Simulation summary

Ti3AuN (space group Pm-3m, No. 221), +1% biaxial strain in the (001) plane by HSE06 => calculated band gap 0.0 eV
Ag$_{3}$VTe$_{4}$ (space group P$\bar{4}$3m, cubic), -1% biaxial strain in the (110) plane by rSCAN => calculated band gap 0.5 eV
In$_{2}$GaP$_{3}$ (space group I$\bar{4}$m2, tetragonal), -1.5% biaxial strain in the (001) plane by LDA => calculated band gap 0.8 eV
SnSbAs$_{2}$ (space group Cm, monoclinic) by HSE06 => calculated band gap 0.0 eV
NbRh$_{3}$Al$_{2}$ (space group P4/mmm, tetragonal), on the lattice of NbRh3Ga2 by LDA => calculated band gap 0.0 eV
Ga$_{3}$AlNP$_{3}$ (space group Pmm2, orthorhombic) by GW (G0W0@HSE06) => calculated band gap 1.9 eV
PbSbO$_{2}$Br (space group I4mm, tetragonal) by SCAN => calculated band gap 1.7 eV; vs measured: PbSbO2Br (alloy, I4/mmm): band gap = 2.67 eV (UV/Vis diffuse reflectance)
LiGeF3 (space group R3m) by DD-r²SCANH => calculated band gap 7.9 eV
Ta4GeSiN2 (space group P-6m2), on the lattice of V4GeSiN2 by HSE06 => calculated band gap 0.0 eV
alpha-platinic oxide (space group P6$_{3}$mc, hexagonal), -2% biaxial strain in the (0001) plane by rev-vdW-DF2 => calculated band gap 1.5 eV; vs measured: PtO2 (P-3m1): band gap = 1.8 eV (nanostructure, quoted from Jin et al.)
Ba$_{4}$N$_{2}$HBr (space group R$\bar{3}$m, rhombohedral) by HSE06 => calculated band gap 2.0 eV
ordered Zn$_{0.25}$Hg$_{0.75}$S (space group Amm2, orthorhombic) by HSE06 => calculated band gap 1.0 eV
SnBr2 (space group C2/m) by HSE06 => calculated band gap 2.5 eV; vs measured: SnBr2 (Pnma): band gap = 3.4 eV (powder, 300 K, diffuse reflectance)
K$_{3}$Ta$_{2}$BiO$_{9}$ (space group P$\bar{3}$m1, trigonal) by HISS => calculated band gap 4.3 eV
barium aluminum oxide (space group Ama2, orthorhombic) by r²SCAN => calculated band gap 4.5 eV; vs measured: BaAl2O4 (P63): band gap = 5.8 eV (approximate)
ordered Cs$_{0.5}$Rb$_{2.5}$CO$_{3}$F (space group Pm, monoclinic) by HSE06 => calculated band gap 4.9 eV